Calculated properties

brannerite-type CuO$_6$V$_2$ (No. 12) by DFT-r2SCAN -> maximum atom-resolved spin moment 0.680 μB [lab value: CuO6V2 (triclinic, P-1): ordered moment = 0.72 μB (for Cu, 0 K, powder neutron diffraction with NMR extrapolation)]
tetragonal Cs$_2$F$_5$Mo (No. 123), biaxial ε$_∥$ = +0.75%, (001) plane by r2SCANh (remark: not the ground state) -> maximum atom-resolved spin moment 2.576 μB
NaFe2IO6 (R3) by LDA+U -> maximum atom-resolved spin moment 4.093 μB
tetragonal Ag$_2$MnSnTe$_4$ (No. 121) by DFT-HSE06 -> maximum atom-resolved spin moment 4.648 μB
Re3S3SeTe2 (Cm) by rVV10 -> maximum atom-resolved spin moment 0.410 μB
wolframite-type MoNiO$_4$ (No. 13), biaxial ε$_∥$ = -3%, (001) plane by M05 (remark: not the ground state) -> maximum atom-resolved spin moment 1.674 μB [lab value: unstrained MoNiO4 (C2/m): ordered moment = 1.45 μB (for Ni, 1.5 K, neutron powder diffraction)]
Cu2CoCrO4 (C2/m), -1.2% biaxial strain in the (001) plane by HISS -> maximum atom-resolved spin moment 2.576 μB, elastic strain energy 3.217 meV per atom, average of the two in-plane principal stresses (tension taken as positive) -4.236 GPa
rhombohedral O$_2$PbV (No. 166), -2% uniaxial deformation along [11-20] by DFT-HSE06 -> maximum atom-resolved spin moment 1.683 μB
Cu2FeI4 (I-42m) by DFT-HSE06 -> maximum atom-resolved spin moment 3.645 μB
tetragonal O (No. 136), under 3 GPa by HSE06+D3 -> maximum atom-resolved spin moment 0.830 μB
rhombohedral Br$_6$Li$_2$Mo (No. 148) by HSE12s -> maximum atom-resolved spin moment 1.691 μB
tetragonal HfO$_4$V$_2$ (No. 141) by mBEEF -> maximum atom-resolved spin moment 2.431 μB
hexagonal Te$_2$V (No. 187), biaxial ε$_∥$ = -1%, (0001) plane by DFT-r2SCAN -> maximum atom-resolved spin moment 1.160 μB
BaSr2NiO4 (C2/c) by r2SCAN50 -> maximum atom-resolved spin moment 1.750 μB
CaMnC2O6 (R-3) by r2SCAN+rVV10 -> maximum atom-resolved spin moment 4.420 μB
trigonal As$_2$CaMn$_2$ (No. 164), biaxial ε$_∥$ = +3%, (0001) plane by HISS (remark: not the ground state) -> maximum atom-resolved spin moment 4.678 μB, elastic strain energy 16.78 meV per atom, average of the two in-plane principal stresses (tension taken as positive) 3.686 GPa
CaRuO4 (I41/a), +1% biaxial strain in the (001) plane by mTASK -> maximum atom-resolved spin moment 1.172 μB
rhombohedral Ga$_3$GdO$_6$ (No. 146), -1.2% uniaxial deformation along [0001] by DFT-r2SCAN -> maximum atom-resolved spin moment 6.898 μB, elastic strain energy 1.029 meV per atom, stress along the uniaxial loading direction (positive for tension) -2.584 GPa
trigonal CrF$_6$GeIn (No. 143), uniaxial strain ∥ [11-20]: +1.5%, transverse dimensions constant by TPSSh -> maximum atom-resolved spin moment 2.848 μB
rhombohedral CsNdS$_2$ (No. 166) by PBEsol+U -> maximum atom-resolved spin moment 2.964 μB
orthorhombic AlCdO$_4$V (No. 74) by HISS -> maximum atom-resolved spin moment 1.677 μB
Co3V2O8 (P-1) by DFT-r2SCAN -> maximum atom-resolved spin moment 2.571 μB
AcCuTeO6 (P312) by AM05+U -> maximum atom-resolved spin moment 0.908 μB
CoPt3O6 (Cmmm), at 4 GPa by LDA+U (remark: not the ground state) -> maximum atom-resolved spin moment 2.695 μB
cubic F$_6$MoNaTl$_2$ (No. 225), biaxial ε$_∥$ = +2%, (111) plane by DFT (LDA) -> maximum atom-resolved spin moment 2.519 μB
tetragonal F$_2$Mn$_2$OSr$_2$Te$_2$ (No. 139) by DFT-r2SCAN -> maximum atom-resolved spin moment 4.147 μB
tetragonal Br$_5$ClRb$_2$Ru (No. 107), with the lattice vectors of Cs$_2$RuClBr$_5$ by DFT-HSE06 -> maximum atom-resolved spin moment 1.563 μB
tetragonal Bi$_2$BrO$_4$Tm (No. 123), under biaxial strain of +1.5% in the (001) plane, other dimensions fixed by HISS -> maximum atom-resolved spin moment 1.978 μB
Rb2MnCl4Br2 (I4/mmm), on the lattice of K2MnCl4Br2 by DFT-PBEsol -> maximum atom-resolved spin moment 2.812 μB
Mn4SSeTe2 (R3m), keeping the Zn4SSeTe2 lattice by HISS -> maximum atom-resolved spin moment 4.605 μB
Cs2SrMnI2Br4 (I4/mmm) by TASK -> maximum atom-resolved spin moment 4.552 μB
AlFeB2O6 (R-3) by PBEsol+SOC (remark: not the ground state) -> maximum atom-resolved spin moment 4.055 μB, highest atom-resolved orbital moment m$_L$ in absolute value 0.018 μB